Compound & Space group & Case & Functional & Calculated band gap [eV] & expt. \\
\hline
AgAl & Cmcm & - & HISS+SOC & 0.0 & - \\
Ba2CaSnTe4 & P2/m & - & MVS & 1.8 & - \\
ZnCuY$_{2}$P$_{2}$O$_{2}$ & P$\bar{4}$m2, no. 115 & on the lattice of Y2CuZnAs2O2 & BEEF-vdW & 0.0 & - \\
ZnCuSr$_{2}$ & R3m, no. 160 & +3.6% uniaxial strain along [11-20], other dimensions held & HSEsol & 0.0 & - \\
fergusonite yttrium orthotantalate & C2/c, no. 15 & +2% uniaxial strain along [100] & r²SCAN & 4.7 & unstrained YTaO4 (C2/c): optical gap 5.0 eV (single crystal, absorption edge from Tauc plots of polarized transmittance) \\
Zn$_{3}$CaSSe$_{3}$ & P3m1, no. 156 & - & PBEsol & 1.4 & - \\
Heusler AlTiZr$_{2}$ & - & - & HSE06 & 0.0 & - \\
2H-SiC & P63mc & - & TASK & 3.0 & band gap 3.3 eV (2H) \\
Pd$_{2}$Rb$_{3}$KH$_{4}$ & Amm2, no. 38 & -2.4% uniaxial strain along [010] & DD-RSH-CAM & 2.3 & - \\
Ru$_{4}$TiY$_{3}$ & P4/mmm, no. 123 & - & LAK & 0.0 & - \\
Ir$_{5}$TiP & P4/mmm, no. 123 & - & mBEEF & 0.0 & - \\
CH$_{2}$N$_{4}$ & P1, no. 1 & at 4 GPa & rVV10 & 4.6 & - \\
barium metagermanate & R$\bar{3}$, no. 148 & +1% biaxial strain in the (11-20) plane, other dimensions held & HSE06 & 4.9 & - \\
Zn$_{2}$CdMgO$_{4}$ & P3m1, no. 156 & - & B3PW91 & 2.2 & - \\
ScZrRu2 & Fm-3m & - & HSE06 & 0.0 & - \\
VMoSe$_{4}$ & P$\bar{6}$m2, no. 187 & on the lattice of MoVS4 & r²SCAN+rVV10 & 0.0 & - \\
Cu$_{3}$V & Pm$\bar{3}$m, no. 221 & on the lattice of VIr3 & HISS & 0.0 & - \\
Sc4ZnCd3Sn4 & Imm2 & - & rev-vdW-DF2 & 0.0 & - \\
HfSc$_{2}$N$_{2}$ & Immm, no. 71 & - & LDA & 0.0 & - \\
BaTiO3 & C2221 & - & RS-DDH & 3.8 & BaTiO3 (tetragonal, P4mm): band gap 3.2 eV \\
MgS$_{2}$ & R$\bar{3}$m, no. 166 & - & mBJ & 2.0 & - \\
PdTa$_{8}$ & I4/mmm, no. 139 & - & HSE06 & 0.0 & - \\
BiPbLi & P4/nmm, no. 129 & - & vdW-DF-cx & 0.0 & - \\
La4PtIn3 & Pmm2 & on the lattice of La4NiIn3 & HSE12s & 0.0 & - \\